DFT results

PBEsol run on Sc2GaAlN4 (P4/mmm) finished: electron band mass = 0.29 m₀
MACE-MPA-0+D3(BJ) (machine-learned potential) run on Sr6PbSnO2 (P4/mmm) finished: compression modulus = 49 GPa
PBE0@PBE run on PbSn2O3 (P4/nmm), uniaxial strain ∥ [001]: -1.5% finished: calculated minimum direct band gap = 2.721 eV
PBE run on Heusler Ni2MnGe (Fm-3m) finished: volume per atom = 12.2 Å3/atom
PBEsol run on Ca2VN3 (C2/c) (remark: without LO-TO splitting) finished: highest optical phonon frequency at Γ = 933 cm-1
LDA run on ZrPtGe (F-43m) (remark: without LO-TO splitting) finished: highest optical phonon frequency at Γ = 217 cm-1
HSE06@PBE run on Ta2O5 (Cmmm), uniaxial strain ∥ [010]: +2% finished: calculated minimum direct band gap = 4.611 eV; vs experimental value: unstrained Ta2O5 (Amm2): band gap 4.0 eV (powder, diffuse reflectance)
HSE06@PBE run on MgZn2O3 (Cmc2_1), shear strain of +1.5% between the [010] and [100] directions finished: calculated minimum direct band gap = 3.579 eV; vs experimental value: MgZn2O3 (alloy, P63mc): band gap 3.99 eV (film, optical transmission)
MACE-MPA-0 (machine-learned potential) run on InAl3AsBi3 (Cm), -1.2% biaxial strain in the (001) plane finished: energy relative to the unstrained structure = 1.572 meV atom⁻¹, ⟨σ∥⟩ (tension positive) = -0.666 GPa
r2SCAN run on Cd3InAlO6 (R3m), at 10 GPa finished: calculated minimum direct band gap = 0.522 eV
PBEsol run on PtNiCo3 (P3m1), keeping the PtNiAl3 lattice finished: net magnetic moment μ = 1.32 μ_B/atom
LDA run on TiNiSi4 (R-3m) (remark: doubtful: it includes the strain energy of another functional's geometry) finished: formation energy = -0.43 eV atom⁻¹